Calculated properties

Compound, Space group, System, Theory, Volume per atom [Å^3/atom], measured
TiSiC2, P63mc, -, SevenNet-l3i5 (machine-learned potential), 11.9, -
ReO3-type tungstia, -, +1.6% isotropic strain within the (001) plane, PET-OMat-S (machine-learned potential), 14.8, unstrained WO3 (P21/c): volume 13.22 Å³/atom (diffraction)
ordered Zr₀.₅Ti₀.₅Si, "Pmmm, #47", pressure: 16 GPa, optB88-vdW, 14.9, -
Co₃RuSi₈, "Cmmm, #65", -, GFN1-xTB (tight binding), 14.4, -
lithium indate, "R3̄m, #166", under uniaxial strain of +1.5% in the [0001] direction, LAK, 11.3, -
CrTiC, "P3m1, #156", -, MACE-MPA-0 (machine-learned potential), 11.2, -
NaLaTi2O6, I-42m, -, r²SCAN, 11.5, -
ordered W₀.₅Mo₀.₅Co, "Cmmm, #65", -, PET-OMat-S (machine-learned potential), 13.0, -
rock salt lead monoselenide, -, -, PET-OMAD-S (machine-learned potential), 28.4, "volume 28.67 Å³/atom (298 K, diffraction)"
SnGeSi10, Cm, -, PBE, 21.8, -
CoCrZr, "Amm2, #38", -, PBE, 14.4, -
SnGe3, P3m1, +1.6% biaxial strain in the (0001) plane, GFN1-xTB (tight binding), 26.7, -
NbScBa₂O₆, "Pmm2, #25", -, SevenNet-0 (machine-learned potential), 14.7, -
ordered Mg₀.₅Zn₀.₅O, "Cm, #8", pressure: 4 GPa, PET-OMat-S (machine-learned potential), 11.9, -
Rb₂GeS₃, "C2/m, #12", -0.5% isotropic strain within the (100) plane, PBE, 32.0, "unstrained Rb2GeS3 (C2/m): volume 30.40 Å³/atom (296 K, diffraction)"
Nb₂Ta₂CN₃, "Cm, #8", under uniaxial strain of +3% in the [100] direction, PET-MAD-S 1.6 (machine-learned potential), 11.1, -
ScSb₃Se₃Te₃, "Cm, #8", pressure: 3 GPa, PBE, 27.9, -
InSb3S6, R3m, -, vdW-DF-C09, 23.3, -
Al₇Cu, "R3̄m, #166", -, PBE, 15.8, -
Zn3S2Se, P3m1, +2.4% biaxial strain in the (11-20) plane, PET-MAD-S 1.6 (machine-learned potential), 21.3, -
auricupride (Cu₃Au), -, under uniaxial strain of +3% in the [001] direction, PBEsol, 12.9, unstrained Cu3Au (Pm-3m): volume 13.08 Å³/atom (diffraction)
nickel monoaluminide, "R3̄m, #166", +1.5% isotropic strain within the (0001) plane, SevenNet-l3i5 (machine-learned potential), 12.8, unstrained NiAl (Pm-3m): volume 11.96 Å³/atom (diffraction)
TiSi₃O₈, "Cmmm, #65", -1.6% isotropic strain within the (100) plane, rigid-ion Morse (force field), 8.7, -
SnGe9, R3m, -, SevenNet-0 (machine-learned potential), 25.0, -
quartz-type boron orthophosphate, -, -, optB88-vdW, 9.5, volume 9.48 Å³/atom (diffraction)
cubic perovskite lead metastannate, -, -, r²SCAN, 13.6, PbSnO3 (Fd-3m): volume 15.39 Å³/atom (diffraction)
γ′-Fe4C, Pm-3m, +0.8% uniaxial strain along [110], PBE, 10.7, -
Ga₂Li, "Fm3̄m, #225", -, RPBE, 18.8, -
Co₅IrMoTa, "Amm2, #38", +1% isotropic strain within the (001) plane, PBE, 12.5, -
fcc platinum, -, -, PBE, 15.6, volume 15.08 Å³/atom (diffraction)
Y4As2Te3, P-6m2, -, PBE, 31.8, -
cubic perovskite NbSrO₃, -, under uniaxial strain of +0.8% in the [111] direction, PBEsol, 13.0, unstrained NbSrO3 (Pnma): volume 13.07 Å³/atom (diffraction)